Simulation summary

According to G0W0 from HSE06 with spin-orbit coupling, Hf3Se4 (Pnnm) (start: HSE06) has a G₀W₀ margin of the topological class of 0.22 eV, an E_inv (G0W0, negative for inverted bands) of -0.83 eV and a persistent inversion energy in the single-shot GW approximation of -0.22 eV.
At the r²SCAN level, NaTaWN4 (C2221) shows an E_f of -0.79 eV atom⁻¹.
According to r²SCAN, Mn2Ba2O5 (No. 5) has a compression modulus of 107 GPa.
At the r²SCAN+rVV10 level, InHgSbTe (No. 65) shows a magnetic moment per atom of 0.00 μ_B/atom.
According to r²SCAN+U, VAlO3 (No. 2) has a shear modulus of 85 GPa and a Young's modulus E of 222 GPa.
At the r²SCAN+rVV10 level, ordered Ge0.5Si0.5 (No. 51) shows a compression modulus of 87 GPa.
At the GGA-PBEsol level, Ga2Ru3MnZr6O2 (No. 166) shows a compression modulus of 187 GPa.
At the HSE06 with spin-orbit coupling level, Pb2PoS (R-3m) shows an Eg (HSE06+SOC) of 0.00 eV.
At the r²SCAN level, dhcp La (P63/mmc) shows a magnetic moment per atom of 0.00 μ_B/atom.
According to r²SCAN, MnMo2W2 (No. 129) has a largest atomic magnetic moment of 3.90 Bohr magnetons, a magnetization of 0.00 T and an absolute spin polarisation at the Fermi level of 0.00 %.
According to r²SCAN+U+rVV10, FeSeF7 (P21) has an E_f of -2.16 eV atom⁻¹.
According to r²SCAN, 6H-RuBaO3 has an average volume per atom of 13.5 Å3/atom. As measured, RuBaO3 (R-3m) has a volume of 13.78 Å³/atom (diffraction).
According to r²SCAN, Mg2Sc2O5 (Cm) has a mass density of 3.56 g/cm³, an energy relative to competing phases of 69 meV/atom and an atomisation energy per atom of 6.25 eV atom⁻¹.
According to r²SCAN, Al2PdO4 (No. 74) has a magnetic moment per atom of 0.00 μ_B/atom.
According to r²SCAN, Ga2Al3O8 (C2/m) has a magnetic moment per atom of 0.08 μ_B/atom.
According to r²SCAN, TiFeBa3N4 (No. 12) has an E_f of -1.04 eV atom⁻¹.